## AsNiO4Tl2 (P21)
r2SCAN results
net magnetic moment: 0.1 μB per atom

## Fe2Co3Ni3 (P-4m2), -2.4% biaxial strain in the (001) plane
PBE results
net magnetic moment: 1.5 μB per atom

## Mn2RuNbO6 (R3)
PW91 results
remark: not the ground state
net magnetic moment: 0.9 μB per atom

## Co3Mn5 (Im-3m)
PBEsol results
remark: doubtful
net magnetic moment: 1.7 μB per atom

## Ni3Pd2 (Immm), spins ferromagnetic
r2SCAN results
net magnetic moment: 0.6 μB per atom

## FeAsO4 (ferric arsenate) (Cmcm)
PBEsol results
net magnetic moment: 0.8 μB per atom

## AsBa3CrSb2 (Cmce)
PBE results
net magnetic moment: 0.4 μB per atom

## NiPd3 (Pm-3m)
PBE results
remark: doubtful
net magnetic moment: 0.3 μB per atom

## NbO4V (Cmmm), on the lattice of TaNbO4
PBEsol+U results
net magnetic moment: 0.3 μB per atom

## spinel Ni3O4
PBE results
net magnetic moment: 0.0 μB per atom

## fcc Fe (Fm-3m)
r2SCAN results
remark: not the ground state
net magnetic moment: 2.8 μB per atom
experiment: Fe (fcc, Fm-3m): saturation moment per atom 2.5 μB (film, metastable fcc, epitaxial, high-spin, lattice constant 3.65 A)

## AsBrV, 2D sheet
PBEsol results
net magnetic moment: 0.2 μB per atom

## Pd2CoAl (P3m1), at 2.5 GPa
SCAN results
net magnetic moment: 0.5 μB per atom

## CoNiRu (P3m1), +1% biaxial strain in the (0001) plane
WC results
net magnetic moment: 0.6 μB per atom

## CoNiSi (F-43m)
PBE results
net magnetic moment: 0.5 μB per atom

## spinel cobalt(II) orthosilicate, +2.4% biaxial strain in the (110) plane, other dimensions held
r2SCAN results
net magnetic moment: 0.9 μB per atom

## P2S6TiV, 2D sheet, -0.8% biaxial strain in its plane
LDA results
net magnetic moment: 0.1 μB per atom

## Au2CoO4 (Pnma)
PBE+U results
net magnetic moment: 0.4 μB per atom

## TaMn2 (P63/mmc)
PBEsol results
remark: doubtful
net magnetic moment: 0.1 μB per atom

## CsH6MnNa (F-43m)
PBEsol results
net magnetic moment: 0.3 μB per atom

## Ca2LaO6Ru (R-3), on the lattice of Ba2LaRuO6
HSE06@PBE results
net magnetic moment: 0.3 μB per atom

## NaMnH3 (Pm-3m)
PW91 results
remark: not the ground state
net magnetic moment: 0.0 μB per atom

## CrIn2MnO6 (P21/c)
r2SCAN results
net magnetic moment: 0.7 μB per atom

## CrSBr (Pmmn), +0.8% uniaxial strain along [001]
LDA results
net magnetic moment: 1.0 μB per atom
experiment: unstrained CrSBr (orthorhombic layered van der Waals, Pmmn): saturation moment per atom 0.9167 μB (single crystal, in a saturating field, magnetization)